{"compound": "rock-salt InN", "method": "optB86b-vdW", "volume [Å^3/atom]": 13, "lab value": "InN (P63mc): volume = 15.39 Å³/atom (diffraction)"}